DFT results

Mn4Si7 (P-4c2); AM05; calculated direct band gap 0.789 eV; vs experiment: Mn4Si7 (P-4c2): smallest direct gap = 0.9 eV (film, optical absorption)
Mg₃Pb₄S₃Se₄ (R3m); HSE06; calculated direct band gap 1.316 eV